r2SCAN+D3(BJ)-ATM run on rhombohedral BiAlO3 finished: lowest zone-center optical phonon frequency (negative if imaginary) = 78.91 1/cm, orientationally averaged electronic relative permittivity ε_r,∞ = 5.476, static refractive index n(0) averaged over directions = 2.340, birefringence (n_e − n_o) = -0.060
r2SCAN meta-GGA run on rhombohedral potassium metaniobate (#160), +3% uniaxial deformation along [11-20] finished: E_strained − E_unstrained = 4.279 meV per atom, uniaxial stress (+ tensile, − compressive) = 4.302 GPa
HLE16 run on trigonal elemental selenium (#152), (0001) biaxial strain, ε_∥ = +4.5%, ε_⊥ = 0 finished: calculated E_g (direct) = 1.544 eV [experimental value: unstrained Se (P3221): smallest direct gap = 1.95 eV (at an unstated temperature)]
PET-OMat-S (machine-learned potential) run on Y6SnGeC2 (#225) finished: bulk elastic modulus = 81 GPa
DFT (PBEsol) run on MgZr3Pt2AuAl2 (#38) finished: bulk elastic modulus = 146 GPa
DFT (PBEsol) run on Ta2FeCoNi4 (#65) finished: density of states within about 0.4 eV of the Fermi energy = 0.857 states/eV per atom, spin polarization near E_F = -38.92 %, isotropic shear modulus μ (Hill approximation) = 105.4 GPa, E_Hill = 275.9 GPa, highest Γ-point phonon frequency of the simulation cell = 269.9 1/cm, largest single-site spin moment (m_max) = 1.534 μ_B
HSE06 hybrid DFT run on BaIn4GeSi2 (P4/mmm) finished: atomic volume = 25.9 Å3/atom
PET-MAD-S 1.6 (machine-learned potential) run on Cs4Au2PSb (#38) finished: lowest zone-center optical phonon frequency (negative if imaginary) = 33.13 1/cm